{"formula": "cubic CdLaAuGa", "sg": "F4̄3m, cubic", "xc": "WC", "density of states within about 0.2 eV of the Fermi level [states/eV per atom]": 0.406}
{"formula": "calcite-type InBO3", "sg": "R-3c", "xc": "DFT (PBEsol)", "volume [Å³ per atom]": 10.5, "measured": "volume = 10.36 Å³/atom (296 K, diffraction)"}
{"formula": "monoclinic HgSbO₂F", "sg": "P2₁/m, monoclinic", "case": "using the CdSbO₂F cell parameters", "xc": "r2SCAN+rVV10", "remark": "doubtful: a control may not isolate what it is meant to, or may not be quite as described; without LO-TO splitting", "highest zone-center phonon frequency [cm⁻¹]": 681}
{"formula": "tetragonal V₃Se₂", "sg": "I4/mmm, tetragonal", "case": "using the V₃Te₂ cell parameters", "xc": "r2SCAN+D3(BJ)", "remark": "without LO-TO splitting", "highest zone-center phonon frequency [cm⁻¹]": 369}
{"formula": "tetragonal NbVPt₃Zn", "sg": "I4/mmm, tetragonal", "xc": "AM05", "remark": "doubtful: it includes the strain energy of another functional's geometry", "formation energy [eV per atom]": -0.60}
{"formula": "La2MnCoSi6", "sg": "Amm2", "xc": "r2SCAN+SOC", "volume [Å³ per atom]": 17.1}
{"formula": "Pd", "sg": "Fm-3m", "case": "+3.6% uniaxial strain along [110]", "xc": "DFT-LDA", "calculated band gap [eV]": 0.00, "measured": "unstrained Pd (Fm-3m): band gap = 0 eV (a metal, no gap)"}
{"formula": "CsTaF6", "sg": "Fm-3m", "xc": "PET-MAD-S 1.6 (machine-learned potential)", "shear modulus (Hill average) [GPa]": 8.41, "Young's modulus (Hill average) [GPa]": 20.97, "elastic constant C11 [GPa]": 40.12, "elastic constant C12 [GPa]": 0.67, "elastic constant C44 [GPa]": 4.34, "Poisson's ratio (Hill average)": 0.247}
{"formula": "orthorhombic V₂CN", "sg": "Amm2, orthorhombic", "xc": "DFT (r2SCAN)", "density [g/cm³]": 5.595, "mean distance to the nearest neighbour [Å]": 1.942, "lattice constant a [Å]": 5.412, "lattice constant b [Å]": 8.552, "lattice constant c [Å]": 4.920, "mean distance from the V site to its first shell of neighbours [Å]": 2.015}
{"formula": "monoclinic SrMgO₄", "sg": "C2, monoclinic", "xc": "DFT (r2SCAN)", "lowest optical phonon at the zone centre (negative if imaginary) [cm⁻¹]": 150.1, "mean electronic relative permittivity": 3.128, "long-wavelength refractive index (mean over directions)": 1.769}
{"formula": "cubic Cs₂NaCdF₆", "sg": "Fm3̄m, cubic", "case": "+1.2% (001) biaxial strain", "xc": "PET-MAD-S 1.6 (machine-learned potential)", "energy relative to the unstrained cell [meV/atom]": 0.840, "mean in-plane stress, positive in tension [GPa]": 0.656}
{"formula": "hexagonal Au₃Cu", "sg": "P6₃/mmc, hexagonal", "xc": "vdW-DF3-opt1", "density of states within about 0.2 eV of the Fermi level [states/eV per atom]": 0.298}